DFT results

## C2N2 (space group Pbca), at 2 GPa
RS-DDH results
theoretical minimum direct band gap: 7.632 eV

## In2GaAsSb2 (space group I-4m2)
PET-MAD-S 1.6 (machine-learned potential) results
lowest zone-center optical phonon frequency (negative if imaginary): 50.13 cm⁻¹

## MgZn2WN4 (space group I-42m)
HSE06 results
theoretical E_g: 3.55 eV

## Na2TaBiO6 (space group R3)
HSE06 results
theoretical minimum direct band gap: 3.073 eV

## NbCuNi6 (space group Cmmm)
MS0 results
V/N: 11.2 A^3/atom

## β-PdZn (space group P4/mmm)
PBEsol results
crystallographic density D_x: 10.40 g/cc
average distance from each atom to its closest neighbor: 2.614 Å
cell length a: 3.082 Å
lattice constant c: 2.887 Å
⟨d⟩ from the Zn site to its 12 NNs: 2.737 Å
measured: a = 2.899, c = 3.346 Å (diffraction)

## Bi-IV
GAM results
density of states within about 0.4 eV of the Fermi energy: 0.616 states/eV per atom

## HfPd (space group P4/nmm)
HSE06 results
remark: without LO-TO splitting
highest optical phonon frequency at Γ: 160 cm⁻¹

## LaMn2Ga2 (space group I4/mmm)
r2SCAN+rVV10 results
remark: not the ground state
ΔE_f: -0.45 eV atom⁻¹

## RbSrBi (space group P4/nmm)
PBEsol results
remark: doubtful
direction-averaged hole mass m_h (harmonic mean): 0.980 mₑ

## RbLi2InBr4Cl2 (space group P-1)
PBEsol results
ΔE_f: -1.53 eV atom⁻¹

## LaMn2Ge2 (space group Fmmm)
PBEsol results
V/N: 17.5 A^3/atom